Calculated properties

PbSnNF, atomically thin sheet, biaxial in-plane strain ε = +1.2% by PBE (remark: doubtful) => ionisation energy 4.93 eV
SnSi2Ge3 (Cm), ordered, space group Cm by B3LYP (remark: doubtful: it includes the strain energy of another functional's geometry) => energy relative to the ordered Imm2 structure 13.81 meV per atom
W2S3Te (P3m1), -1.2% [1-100] uniaxial strain by PBE+D3(BJ) (remark: doubtful) => electron effective mass m* 0.51 m_0
Fe2W (P63/mmc) by PBE (remark: doubtful: the average over energy may be far from the value at the Fermi level itself, and can even change the other way) => degree of spin polarisation around EF 6.97 %
CdCrSe2 (R3m), +2% strain along [11-20], no Poisson relaxation by PBE => magnetic moment per atom 1.00 μB per atom
Rh2Pt (R32) by PBEsol => computed E_gap 0.00 eV
BiNbO4 (Cmmm) by r²SCAN => electron effective mass m* 0.61 m_0
La2AlRuS6 (P4/mmm) by MACE-MPA-0 (machine-learned potential) => average volume per atom 20.8 A^3/atom
BiMnO3 (P4mm) by rev-vdW-DF2 => maximum atom-resolved spin moment 3.299 Bohr magnetons; vs measured: BiMnO3 (monoclinic perovskite, C2): ordered moment = 3.2 μB (for Mn, 20 K, neutron powder diffraction)
RhAgCu (P3m1) by RPBE (remark: doubtful) => average Fermi velocity 3.625 10⁵ m/s
LaYBr3Cl3 (P-6), (0001) in-plane biaxial strain of +1.5% by r²SCAN => electron effective mass m* 2.38 m_0
HoMo2Ni10 (Immm) by PBE => unit cell dimension a 4.658 Å, b 8.348 Å, lattice parameter c 8.456 Å
YAlO3 (R-3c) by PBE0@PBE => computed smallest direct gap 7.818 eV
ScPb2NbO6 (Pmm2), -0.8% [010] uniaxial strain by r²SCAN (remark: doubtful) => mh* (harmonic average over directions) 0.589 m_0
Mo2CrN3 (P-6m2) by PBEsol => average volume per atom 9.3 A^3/atom
CdPTe3 (C2/m) by HSE06 => computed E_gap 1.01 eV
W2SSe3 (C2/m), biaxially strained by +3% in the (100) plane, cell otherwise fixed by GFN1-xTB (tight binding) => total energy per atom referenced to zero strain 20.82 meV per atom, direction-averaged in-plane stress σip (positive for tension) 5.718 GPa
TiTaCu2 (Pmmm) by PBEsol => frequency of the lowest Γ-point optical mode (negative values denote imaginary frequencies) 106.2 cm-1
Mn5Ga3Al2 (C2/m) by PBEsol => density of states at the Fermi energy 0.504 states/eV per atom, degree of spin polarisation around EF -34.15 %, maximum atom-resolved spin moment 2.498 Bohr magnetons
rock-salt HfC (Fm-3m), (110) in-plane biaxial strain of -0.5% by PET-MAD-S 1.6 (machine-learned potential) => total energy per atom referenced to zero strain 1.004 meV per atom, direction-averaged in-plane stress σip (positive for tension) -2.564 GPa
InGaN2 (P3m1), +2% biaxial strain in the (0001) plane by PBE+D3(BJ) => computed E_gap 0.33 eV; vs measured: In0.5Ga0.5N (alloy, wurtzite, P63mc): band gap = 1.75 eV (film, 295 K, optical absorption)
Sr2PbNbO6 (P4/mmm) by rSCAN => DOS near EF (about ±0.2 eV) 0.087 states/eV per atom
MgZnSc4O8 (F-43m) by MACE-MPA-0 (machine-learned potential) => bulk modulus 149 GPa
Li2Co3Ni3C2 (P-4m2) by PET-OMat-S (machine-learned potential) => bulk modulus 170 GPa